DFT results

We ran DFT (PBEsol) on hexagonal lithium phosphide (No. 194) (at a pressure of 9 GPa) (remark: without LO-TO splitting) and found that its highest phonon wavenumber at q = 0 (without LO–TO splitting) is 583 cm⁻¹. When In2Al3PAs4 (No. 119) is calculated with DFT (PBEsol), the elastic stiffness constant C13 is 52.53 GPa, the elastic stiffness constant C33 is 95.32 GPa, the elastic stiffness constant C44 is 44.32 GPa, the Poisson's ratio (Hill) is 0.284, the empirical-model Hv is 5.179 GPa and the longitudinal acoustic velocity (polycrystalline average) is 5.090 km s⁻¹. We ran HSE06 hybrid DFT on TiCrC2 (No. 160) (cell parameters taken from TiMoC2) and found that its theoretical band gap is 0.00 eV. When 1T-NbTe2 (P-3m1) is calculated with LDA (VWN), the near-Fermi-level density of states (DOS, window half-width ≈ 0.2 eV) is 0.731 states/eV per atom and the avg. Fermi velocity vF is 4.044 10⁵ m/s. When SrO (P63/mmc) (started as wurtzite) is calculated with DFT (PBEsol), the isotropic shear modulus μ (Hill approximation) is 25.72 GPa, the Hill-averaged Young's modulus is 69.30 GPa, the energy relative to the rock-salt phase is 73.67 meV per atom and the Poisson's ratio (Hill) is 0.347. As measured, SrO (Fm-3m) has a shear modulus of 58.7 GPa and a Poisson's ratio of 0.235 (isotropic average of measured elastic constants). As measured, SrO (cubic, Fm-3m) has a Young's modulus of 143 GPa (polycrystal, 293 K, isotropic average from single-crystal data). When KAlBiH (No. 156) is calculated with r2SCAN+D3(BJ), the average volume per atom is 25.7 Å^3/atom. When Ir2CuPt (No. 225) is calculated with MS0, the average volume per atom is 13.6 Å^3/atom. When GaAl3As4 (No. 215) (biaxially strained by +3% in the (001) plane) is calculated with HSE06 hybrid DFT, the theoretical band gap is 1.58 eV. When unstrained Ga0.25Al0.75As (alloy, F-43m) is measured, the band gap is 2.0 eV (300 K, indirect, Schottky barrier photoresponse). We ran r2SCAN meta-GGA on CaSnO3 (Cmcm) (+2% uniaxial strain along [100], other dimensions held) (remark: without LO-TO splitting) and found that its highest phonon wavenumber at q = 0 (without LO–TO splitting) is 687 cm⁻¹. We ran r2SCAN meta-GGA on Ag8CuNi (Cmmm) (-1.5% biaxial strain in the (001) plane) and found that its near-Fermi-level density of states (DOS, window half-width ≈ 0.2 eV) is 0.310 states/eV per atom, its strain energy per atom is 2.738 meV per atom and its average in-plane stress (σxx + σyy)/2 (tensile > 0) is -1.874 GPa. We ran rVV10 on HfMo2Se5Te (No. 8) (remark: without LO-TO splitting) and found that its highest phonon wavenumber at q = 0 (without LO–TO splitting) is 307 cm⁻¹. When Ba3PdAs4 (No. 71) is calculated with DFT (PBEsol), the θD from the mean sound velocity is 207.6 K. When ZrSnS3Se (No. 156) is calculated with r2SCAN+rVV10 (remark: without LO-TO splitting), the highest phonon wavenumber at q = 0 (without LO–TO splitting) is 341 cm⁻¹. When ZrAl7 (No. 225) is calculated with HSEsol, the lowest zone-centre optic mode frequency (negative when imaginary) is 82.45 cm⁻¹. We ran MACE-MPA-0+D3(BJ) (machine-learned potential) on Ga4AlP3As2 (No. 160) and found that its lowest zone-centre optic mode frequency (negative when imaginary) is 46.80 cm⁻¹. When N2O (Pnma) (at 2 GPa) is calculated with PBEsol+D3(BJ), the average volume per atom is 12.8 Å^3/atom. When Ge3As4 (No. 215) is calculated with r2SCAN meta-GGA, the mass per unit volume is 5.274 g cm⁻³, the mean nearest-neighbor separation is 2.473 Å, the lattice parameter a is 5.462 Å and the avg. NN distance at the Ge site (4 neighbors) is 2.473 Å. We ran DFT (PBEsol) on Ba2PtCuN (No. 123) and found that its bulk modulus is 64 GPa. When Hf4Ta2Nb2Si3Ge (C2) is calculated with DFT (PBEsol) (remark: doubtful: it relaxed to a cell whose proportions differ from the given one's by over 8%), the enthalpy of formation is -0.70 eV per atom. When B2Ga2Al3P7 (No. 160) (cell parameters taken from B2Ga2Al3As7) is calculated with r2SCAN meta-GGA, the mean nearest-neighbor separation is 2.277 Å and the average distance from the P site to its first coordination shell is 2.355 Å. When Ag3AsSe4 (No. 215) is calculated with SevenNet-l3i5 (machine-learned potential), the average volume per atom is 27.1 Å^3/atom. We ran rVV10 on Sr2MgI6 (No. 12) and found that its lowest zone-centre optic mode frequency (negative when imaginary) is 14.09 cm⁻¹. When spinel nickel germanate (biaxially strained by +2% in the (001) plane) is calculated with PBEsol+DMFT, the maximum long-time d-shell magnetic moment in the paramagnetic phase is 1.878 μ_B and the highest instantaneous on-site magnetic moment of the d electrons is 1.911 μ_B. When PtPbSeTe (Amm2) is calculated with TM, the near-Fermi-level density of states (DOS, window half-width ≈ 0.4 eV) is 0.538 states/eV per atom.